DFT results

Calculations on L12 NbCo₃ [#221] with r2SCAN yield a formation energy per atom of 0.00 eV/atom. Experiment gives NbCo3 (phase not stated) a formation enthalpy of -14.1 kcal/mol, or -0.153 eV/atom (298 K). Calculations on Sr2Ta2O7 [Pnnm] with r2SCAN yield a formation energy per atom of -3.31 eV/atom. With r2SCAN, we obtain for Na₂Mg₂Zr₆Al₂N₃ [#164] a formation energy per atom of -0.88 eV/atom. Calculations on V4Re2Si4O25 [P-1] with r2SCAN+rVV10 yield a formation energy per atom of -2.42 eV/atom. With r2SCAN, we obtain for Ba₄HfN₄ [#2] a formation energy per atom of -1.04 eV/atom. With r2SCAN+U, we obtain for BeTa₁₂Mo₁₁O₄₈ [#42] a formation energy per atom of -2.69 eV/atom. With r2SCAN, we obtain for Ba₄Sr₂Ti₂V₃O₁₆ [#139] a formation energy per atom of -3.14 eV/atom. Calculations on Ge₉Se₁₆F₄ [#82] with r2SCAN+rVV10 yield a formation energy per atom of -0.68 eV/atom. With r2SCAN, we obtain for Hf6Ta3Sn4C6 [R-3m] a formation energy per atom of -0.72 eV/atom. Calculations on Zr₂SnO₅ [#2] with r2SCAN yield a formation energy per atom of -3.11 eV/atom. With r2SCAN, we obtain for BeAl₄B₂O₁₀ [#7] a formation energy per atom of -3.00 eV/atom. With r2SCAN, we obtain for sodium metatantalate [#148] a formation energy per atom of -2.88 eV/atom. As measured, NaTaO3 (orthorhombic perovskite, Pnma) has a formation enthalpy of -1378 kJ/mol (powder, 298 K, oxide melt solution calorimetry with thermochemical cycle). Calculations on CuAl3SnAs4Se [P1] with r2SCANh yield a formation energy per atom of -0.45 eV/atom. Calculations on ThSiC₂ [#14] with r2SCAN yield a formation energy per atom of -0.29 eV/atom. Calculations on Cu₂Mg₁₁Zn₁₅Te₂₇ [#160] with r2SCAN yield a formation energy per atom of -0.70 eV/atom. Calculations on ordered ZnIn₀.₅Al₁.₅Se₄ [#81] with r2SCAN+rVV10 yield a formation energy per atom of -0.91 eV/atom.